Calculated properties

DFT-PBEsol run on thoreaulite (Ta2SnO6) (remark: doubtful) finished: mean electron mass = 1.52 m_e
hybrid DFT (HSE06) run on W3Pt (Pm-3n), +1% biaxial strain in the (001) plane finished: calculated band gap = 0.00 eV
SG4 run on V2Si (I4/mcm), on the lattice of Ta2Si finished: density of states within about 0.2 eV of the Fermi level = 1.207 states/eV per atom
vdW-DF-C09 run on CoCr2Se4 (C2/m) finished: net moment = 0.99 μB/atom
r2SCAN+rVV10 run on InBiS2 (R-3m), +2.4% biaxial strain in the (0001) plane, other dimensions held finished: density of states within about 0.2 eV of the Fermi level = 0.143 states/eV per atom
PBEsol+D3(BJ) run on BiF3 (P63/mmc), at 5 GPa finished: volume = 12.1 Å³/atom; vs lab value: BiF3 (Fm-3m) at ambient pressure: volume = 12.10 Å³/atom (295 K, diffraction)
PET-OMat-S (machine-learned potential) run on MoNi2Ag (P4/mmm) finished: shear modulus (Hill average) = 62.77 GPa, Young's modulus (Hill average) = 166.0 GPa, elastic constant C11 = 290.5 GPa, elastic constant C12 = 84.30 GPa, elastic constant C13 = 120.1 GPa, elastic constant C33 = 189.5 GPa
rVV10 run on Co3PtSe4S4 (C2/m), on the lattice of Co3NiSe4S4 finished: density of states within about 0.4 eV of the Fermi level = 0.648 states/eV per atom
HSE06+BSE run on tellurite (TeO2) finished: refractive index at 589 nm with excitons = 2.362; vs lab value: refractive index = 2.18 (tellurite, orthorhombic, at 671 nm)
SevenNet-l3i5 (machine-learned potential) run on Sr2YBiO2Te3 (Cm) finished: bulk modulus = 32 GPa
hybrid DFT (HSE06) run on Pt4AgPdPb2 (I4/mmm) finished: energy of formation = -0.23 eV/atom
HISS run on RuCu3Al3 (R3m), +1% uniaxial strain along [11-20] finished: density of states within about 0.2 eV of the Fermi level = 0.331 states/eV per atom, energy relative to the unstrained cell = 0.780 meV/atom, uniaxial stress, positive in tension = 1.372 GPa
SevenNet-l3i5 (machine-learned potential) run on Ni3Sn4 (C2/m), -3.6% uniaxial strain along [100] finished: volume = 18.0 Å³/atom; vs lab value: unstrained Ni3Sn4 (C2/m): volume = 17.86 Å³/atom (diffraction)
DFT (r2SCAN) run on SrYMg4Co2 (Amm2), on the lattice of SrYMg4Pt2 finished: mean distance to the nearest neighbour = 2.806 Å, mean distance from the Co site to its 9 nearest neighbours = 2.873 Å
DFT-PBEsol run on Rb2KAg3Sb2 (R-3m), -2% biaxial strain in the (10-10) plane (remark: doubtful) finished: hole mass (harmonic mean over directions) = 0.555 m_e
hybrid DFT (HSE06) run on Ca5CrSe6 (C2/m) finished: mean distance from the Cr site to its 6 nearest neighbours = 2.817 Å